Simulation summary

HSE06 gives MoTlOCl4 (C2) (-0.75% biaxial strain in the (100) plane) a largest atomic spin magnetic moment of 0.858 Bohr magnetons.
HSE06 gives SrCuSeF (P4/nmm) a lattice parameter along the a axis of 4.070 Å, a c-axis lattice parameter of 8.896 Å, a ρ of 5.616 g/cm3, a mean nearest-neighbour distance of 2.506 Å, a minimum distance from F to its nearest neighbors of 2.481 Å and a longest center-to-vertex distance in the F coordination polyhedron of 2.481 Å. Measurements on it find a = 4.063, c = 8.842 Å (diffraction).
HSE06 predicts that PtPdPb intermetallic (C2/m) has a B$_0$ of 128 GPa.
MS0 predicts that CaZrPt$_2$ intermetallic (P4/mmm) has a volume per atom of 20.2 Å^3/atom.
r²SCAN gives B-V2O5 (C2/c) (+3% biaxial strain in the (010) plane) a lattice parameter along the a axis of 12.20 Å, a unit cell dimension b of 4.546 Å, a c-axis lattice parameter of 5.503 Å, a ρ of 4.075 g/cm3, a mean nearest-neighbour distance of 1.689 Å and a minimum distance from O to its nearest neighbors of 1.628 Å. In experiments on V2O5 (C2/c), a = 11.972, b = 4.702, c = 5.325 Å (powder, X-ray diffraction, on the paper's own axes). In experiments on unstrained V2O5 (Pmmn), the density is 3.357 g/cm³.
HSE06+BSE predicts that AlBN2 (Pmn21) (-0.5% biaxial strain in the (001) plane) has an E$_b$ (lowest direct exciton) of 0.362 eV and an index of refraction n at a wavelength of 589 nm accounting for electron-hole attraction of 2.193.
PBEsol predicts that YCd intermetallic (R$\bar{3}$m) has an elastic stiffness coefficient c$_{33}$ of 126.0 GPa, an elastic stiffness coefficient c$_{44}$ of 26.18 GPa, a Voigt-Reuss-Hill Poisson ratio ν$_{VRH}$ of 0.297, a longitudinal wave velocity of the polycrystalline aggregate of 3.959 km s⁻¹, a shear sound speed (polycrystalline) of 2.127 km s⁻¹ and a θ$_D$ from elastic constants of 241.4 K.
SevenNet-0 (machine-learned potential) gives MgMoN2 (P63/mmc) a ΔE$_f$ of -0.83 eV/atom.
HSE06 gives BaCuIn$_3$ intermetallic (I$\bar{4}$m2) a lowest zone-center optical phonon frequency (negative if imaginary) of 24.14 cm-1.
r²SCAN predicts that SiC (Cm) has a ρ of 3.158 g/cm3, a mean nearest-neighbour distance of 1.749 Å, a lattice parameter along the a axis of 10.86 Å, a unit cell dimension b of 2.832 Å, a c-axis lattice parameter of 4.513 Å and a β angle of the conventional unit cell of 114.2 °. When SiC (2H, P63mc) is measured, the density is 3.214 g/cm³ (293 K).
PET-OMAD-S (machine-learned potential) gives titanium vanadium nitride (TiV$_2$N) (P4/nmm) a lowest zone-center optical phonon frequency (negative if imaginary) of 114.1 cm-1.
PBEsol predicts that Ca$_6$S$_5$Te (C2/m) has a lowest zone-center optical phonon frequency (negative if imaginary) of 99.80 cm-1, a mean high-frequency relative permittivity of 5.545 and a zero-frequency electronic refractive index (directional average) of 2.355.